DFT results

Compound & Space group & Case & Functional & Remark & Volume [Å3/atom] & observed \\
\hline
orthorhombic In1 N5 Sc3 Y1 & Imm2 & - & PBE & - & 12.5 & - \\
rock-salt CdTe & Fm-3m & - & PBE & - & 28.5 & CdTe (F-43m): volume 34.01 Å³/atom (diffraction) \\
tetragonal Cu1 N2 Rb1 V1 & P-4m2 & - & PET-OMat-S (machine-learned potential) & - & 16.4 & - \\
PbZnTe2 & P-4m2 & - & PBE & - & 38.2 & - \\
Ce2O2Te & I4/mmm & - & MACE-MPA-0 (machine-learned potential) & - & 21.0 & volume 21.57 Å³/atom (diffraction) \\
B1 silicon carbide & - & - & PET-OMat-S (machine-learned potential) & - & 8.4 & SiC (24-layer polytype, R3m): volume 10.37 Å³/atom (diffraction) \\
Ca2ZrSnO6 & I4/m & - & SevenNet-0 (machine-learned potential) & - & 13.3 & - \\
orthorhombic B3 Co1 Ni2 & Amm2 & +3% isotropic strain within the (001) plane & SevenNet-l3i5 (machine-learned potential) & - & 8.2 & - \\
monoclinic Cd3 Hg1 Se5 Zn1 & Cm & - & r2SCAN & - & 27.6 & - \\
CsCl-type TaMo & - & - & PET-MAD-S 1.6 (machine-learned potential) & - & 16.8 & - \\
trigonal Mo1 N2 W1 & P3m1 & - & PET-OMAD-S (machine-learned potential) & - & 9.9 & - \\
cubic iron(II) telluride & Fm-3m & - & rev-vdW-DF2 & not the ground state & 19.7 & FeTe (P63/mmc): volume 17.67 Å³/atom (diffraction) \\
TiPt2PdSi4 & Pm & -3% biaxial strain in the (001) plane & PET-OMat-S (machine-learned potential) & - & 14.9 & - \\
cubic In1 Ir1 Li2 & F-43m & - & optB86b-vdW & - & 15.5 & In1 Ir1 Li2 (Fm-3m): volume 17.01 Å³/atom (diffraction) \\
tetragonal Al1 Th2 & I4/mcm & - & PBEsol & - & 27.0 & - \\
Ba2ZrTiO6 & Fm-3m & at 5 GPa & PBE & - & 13.6 & - \\